{"formula": "MgLaAgGe2", "sg": "F222", "xc": "r²SCAN", "volume [Å³ per atom]": 21.5}
{"formula": "MgIn2GeN4", "sg": "I-42m", "xc": "PET-OMat-S (machine-learned potential)", "energy of formation [eV per atom]": -0.27}
{"formula": "CuAgAl2Se4", "sg": "I-4", "xc": "PET-OMAD-S (machine-learned potential)", "bulk modulus [GPa]": 65}
{"formula": "VSnO4", "sg": "Cmmm", "xc": "GGA-PBEsol", "volume [Å³ per atom]": 10.9}
{"formula": "RbAsS2", "sg": "Cc", "case": "+2% biaxial strain in (010), no Poisson relaxation", "xc": "M06-SX", "calculated smallest direct gap [eV]": 3.109}
{"formula": "Cs2PbZn2Se4", "sg": "C2/m", "case": "on the lattice of Cs2PbZn2S4", "xc": "HSE", "calculated smallest direct gap [eV]": 2.155}
{"formula": "La2Y2GePTe2", "sg": "P2/m", "xc": "HSE", "density of states within about 0.4 eV of the Fermi level [states/eV per atom]": 0.261, "shear modulus (Hill average) [GPa]": 40.54, "Young's modulus (Hill average) [GPa]": 100.8, "highest zone-centre vibration of the computed cell [cm⁻¹]": 266.8, "energy of mixing from La4GePTe2 and Y4GePTe2 in the P2/m structure [meV/atom]": 27.48, "Poisson's ratio (Hill average)": 0.243}
{"formula": "AuCu5Ga2", "sg": "I4/mmm", "xc": "MACE-MPA-0 (machine-learned potential)", "elastic constant C44 [GPa]": 60.80, "Poisson's ratio (Hill average)": 0.360, "longitudinal speed of sound in a polycrystal [km/s]": 4.251, "transverse speed of sound in a polycrystal [km/s]": 1.987, "elastic Debye temperature [K]": 279.2}
{"formula": "NaAuBaTeSe", "sg": "P2", "case": "-0.8% uniaxial strain along [010]", "xc": "GGA-PBEsol", "static permittivity": 12.3}
{"formula": "Li2TlBiI4Br2", "sg": "P1", "xc": "r²SCAN", "static permittivity": 14.8}
{"formula": "Cs2KAt3", "sg": "P-3m1", "xc": "PET-MAD-S 1.6 (machine-learned potential)", "remark": "doubtful: it relaxed to a cell whose proportions differ from the given one's by over 8%", "volume [Å³ per atom]": 58.7}
{"formula": "Ca3Bi2", "sg": "R-3", "xc": "GGA-PBEsol", "remark": "without LO-TO splitting", "top optical phonon [cm⁻¹]": 206}
{"formula": "TaRhNiCu", "sg": "I-4m2", "xc": "GGA-PBEsol", "resistivity times mean free path, ρλ (mean over directions) [10⁻¹⁶ Ω m²]": 11.26, "resistivity times mean free path, ρλ (in the basal plane) [10⁻¹⁶ Ω m²]": 14.19, "resistivity times mean free path, ρλ (along c) [10⁻¹⁶ Ω m²]": 7.963, "Poisson's ratio (Hill average)": 0.333, "longitudinal speed of sound in a polycrystal [km/s]": 5.315, "transverse speed of sound in a polycrystal [km/s]": 2.658}
{"formula": "AuAlS2", "sg": "I4/mcm", "xc": "AM05", "energy of formation [eV per atom]": -0.46}
{"formula": "Cu2SbPS8", "sg": "C2", "xc": "HSE06+D3(BJ)", "volume [Å³ per atom]": 23.3}
{"formula": "Li4BaAs2", "sg": "R-3m", "xc": "TASK", "hole mass (harmonic mean over directions) [m_e]": 0.496}
{"formula": "CaRh4P3", "sg": "P4/mmm", "xc": "GGA-PBEsol", "energy of formation [eV per atom]": -0.98}
{"formula": "MoP", "sg": "P-6m2", "measured": "volume = 14.35 Å³/atom (diffraction)", "xc": "MS2", "volume [Å³ per atom]": 14.4}
{"formula": "Na2SnGeCl6", "sg": "R3", "case": "uniaxial [1-100] strain of -1.5%, laterally clamped", "xc": "r²SCAN", "mean distance to the nearest neighbour [Å]": 2.530, "shortest distance from Sn to its first shell of neighbours [Å]": 2.570, "longest distance from Sn to its first shell of neighbours [Å]": 2.574}
{"formula": "TiPd5Sb", "sg": "P4/mmm", "xc": "r²SCAN", "volume [Å³ per atom]": 16.7}
{"formula": "NiPt2Se6", "sg": "R-3", "xc": "OFR2", "density of states within about 0.4 eV of the Fermi level [states/eV per atom]": 0.388}
{"formula": "LiHfIrGe", "sg": "F-43m", "case": "using the LiHfIrSi cell parameters", "xc": "DD-r²SCANH", "calculated smallest direct gap [eV]": 2.519}
{"formula": "Ge2SeTe", "sg": "R3m", "case": "+1.5% uniaxial deformation along [1-100]", "xc": "DFT-LDA", "energy relative to the unstrained cell [meV/atom]": 1.048, "uniaxial stress, positive in tension [GPa]": 0.924}
{"formula": "Na2Cu2SSe", "sg": "Amm2", "xc": "r²SCAN+D3(BJ)-ATM", "remark": "doubtful", "hole mass (harmonic mean over directions) [m_e]": 0.963}